Simulation summary

| crystal | space group | theory | volume [Å³/atom] | observed |
|---|---|---|---|---|
| La₂Ti₂O₇ | No. 4 | GGA-PBEsol | 12.5 | volume = 12.65 Å³/atom (diffraction) |
| ScNi₂ | No. 227 | BEEF-vdW | 13.9 | volume = 13.84 Å³/atom (diffraction) |
| fluorite-type HgF₂ | - | revPBE+D3 | 15.0 | volume = 14.17 Å³/atom (diffraction) |
| Cs₂AgVS₄ | No. 70 | SCAN | 31.2 | volume = 30.87 Å³/atom (diffraction) |